Calculated properties

According to rev-vdW-DF2, Pb2SSe (space group #129) has a volume of 28 Å3/atom.
At the PET-OMat-S+D3(BJ) (machine-learned potential) level, SnSi7C8 (space group #8) shows a polycrystalline shear modulus in the Voigt-Reuss-Hill approximation of 163.8 GPa, a VRH Young's modulus of 386.9 GPa, a ν_VRH of 0.181, a Vickers hardness predicted by an empirical model of 24.73 GPa, a polycrystalline longitudinal sound velocity of 10.37 km s⁻¹ and a polycrystalline transverse sound velocity of 6.471 km s⁻¹.
At the r2SCAN level, Hf2ZrTiO8 (space group R3m) shows an electron band mass of 2.78 m₀.
According to PBEsol, TaNbN2 (space group #156) (ε_[11-20] = +2%, uniaxial) has a lattice parameter a of 2.954 Å, a cell parameter along the c axis of 16.55 Å, a crystal density of 11.88 g/cm3, a ⟨dNN⟩ of 2.187 Å, a shortest Ta–neighbor distance in the first coordination shell of 2.183 Å and a distance from tantalum to the furthest atom in its first coordination sphere of 2.213 Å.
According to HSE06, a two-dimensional crystal of Ga3SbTe6 (remark: doubtful) has an ionisation energy of 5.1 eV.
At the GLLB-SC level, InGaO3 (space group #148) ((0001)-plane biaxial strain: +2.4%) shows an electron band mass of 0.23 m₀.
According to PBE, Cr2WMoN4 (space group #164) (P3m1 configuration, 18% heteroatomic pairs) has a D(E) averaged from about 0.4 eV below to about 0.4 eV above EF of 0.621 states/eV per atom and an energy relative to the P3m1 ordering with 9% unlike pairs of 6.959 meV atom⁻¹.
According to vdW-DF, WTaS4 (space group #160) has a D(E) averaged from about 0.2 eV below to about 0.2 eV above EF of 0.385 states/eV per atom.
At the PET-OMAD-S (machine-learned potential) level, Sn2CS (space group #194) shows a formation energy per atom of 0.4 eV/atom.
At the LDA+SOC level, NaLi2 (space group #227) (at 2.5 GPa) shows a D(E) averaged from about 0.2 eV below to about 0.2 eV above EF of 0.471 states/eV per atom.
At the optB88-vdW level, SnOS (space group #129) shows a volume of 16 Å3/atom.
At the PET-OMat-S (machine-learned potential) level, FeIr3PtNi3 (space group #115) shows a lowest zone-center optical phonon frequency (negative if imaginary) of 97.01 cm⁻¹.
Experimentally, TiO2 (anatase, I41/amd) has a smallest direct gap of 3.5 eV. At the PBEsol level, TiO2 (space group Pnma) shows a computed minimum direct energy gap of 3.290 eV.
As measured, SiO2 (P41212) has a shear modulus of 39.1 GPa (Hill average of Brillouin-scattering elastic constants), a Young's modulus of 65.2 GPa (Hill average of Brillouin-scattering elastic constants), a C11 of 59.4 GPa (single crystal, Brillouin scattering), a C12 of 3.8 GPa (single crystal, Brillouin scattering), a C13 of -4.4 GPa (Brillouin scattering) and a C33 of 42.4 GPa (Brillouin scattering). At the PBEsol level, alpha-cristobalite SiO2 (space group P41212) shows a polycrystalline shear modulus in the Voigt-Reuss-Hill approximation of 37.28 GPa, a VRH Young's modulus of 73.89 GPa, a C11 of 67.33 GPa, a C12 of 9.39 GPa, a C13 of 3.76 GPa and a C33 of 51.95 GPa.
According to PBE, TlAlPAs (space group #160) has a volume of 26 Å3/atom.
Measurements on GaAs (F-43m) find a band gap of 1.43 eV (sphalerite, at Γ). At the HSE06@PBE level, zinc blende GaAs (space group #216) shows a computed bandgap energy of 1.2 eV.
According to PET-OMat-S (machine-learned potential), CsBiMo2O8 (space group #164) has a polycrystalline shear modulus in the Voigt-Reuss-Hill approximation of 10.49 GPa, a VRH Young's modulus of 26.94 GPa, a C11 of 49.03 GPa, a C12 of 22.89 GPa, a C13 of 11.19 GPa and a C33 of 21.12 GPa.
At the MACE-MPA-0 (machine-learned potential) level, Bi4P3Cl3 (space group #8) shows a volume of 30 Å3/atom.
According to PBEsol, In2Ga5P7 (space group #160) has a volume of 22 Å3/atom.
According to PBE, Sn6Ge5Si (space group Cm) has a formation energy per atom of 0.1 eV/atom.
When ZrO2 (monoclinic, P21/c) is measured, the shear modulus is 96.5 GPa. When ZrO2 (phase not stated) is measured, the Young's modulus is 200 GPa, the Poisson's ratio is 0.31 (engineering ceramic), the longitudinal speed of sound is 7020 m/s (ceramic, sample density 5.70 g/cm3) and the transverse speed of sound is 3660 m/s (ceramic, sample density 5.70 g/cm3). According to rigid-ion Morse (force field), anatase-type ZrO2 has a polycrystalline shear modulus in the Voigt-Reuss-Hill approximation of 69.06 GPa, a VRH Young's modulus of 185.9 GPa, a total energy with respect to the P21/c structure of 43.11 meV atom⁻¹, a ν_VRH of 0.346, a polycrystalline longitudinal sound velocity of 7.828 km s⁻¹ and a polycrystalline transverse sound velocity of 3.798 km s⁻¹.
In experiments on MoS2 (R3m), the volume is 17.68 Å³/atom (diffraction). According to LDA, 3R-MoS2 (space group #160) has a volume of 17 Å3/atom.
According to PBEsol, Ni7Al2Ge2 (space group P-6m2) has a volume of 12 Å3/atom.
As measured, unstrained LiTaO3 (R3c) has a band gap of 4.7 eV. According to HSE06@PBE, LiNbO3-type LiTaO3 ((11-20)-plane biaxial strain: -2.4%) has a computed bandgap energy of 5.9 eV.
According to PBE, a sheet of WPCl (+1% biaxial strain in its plane) (remark: without LO-TO splitting) has a top zone-centre optical mode of 375 cm⁻¹.
At the PBEsol level, Mg4TeSe3 (space group #215) shows a volume of 28 Å3/atom.
At the PBE+D3(BJ) level, HfSnS4 (space group #164) shows a lattice parameter a of 3.635 Å, a cell parameter along the c axis of 11.59 Å, a crystal density of 5.329 g/cm3 and a ⟨dNN⟩ of 2.560 Å.
At the PET-OMat-S (machine-learned potential) level, C15b MgCu4Sn (ε_[110] = -1%, uniaxial) shows a volume of 15 Å3/atom.
According to PET-OMat-S (machine-learned potential), LuNi2B2C (space group #139) ((110)-plane biaxial strain: -1%) has a volume of 10 Å3/atom.
According to PBE+D3(BJ), MoSeTe (space group #186) (biaxially strained by +1% in the (0001) plane, cell otherwise fixed) has a strain energy Es of 2.375 meV atom⁻¹ and a mean in-plane stress (negative in compression) of 1.853 GPa.
At the PBE level, Hg3Bi (space group #225) (remark: without LO-TO splitting) shows a top zone-centre optical mode of 50 cm⁻¹.
According to PBE, TiReGe (space group #189) (ε_[11-20] = -1%, uniaxial) has a strain energy Es of 1.238 meV atom⁻¹ and a uniaxial stress σ (positive in tension) of -2.608 GPa.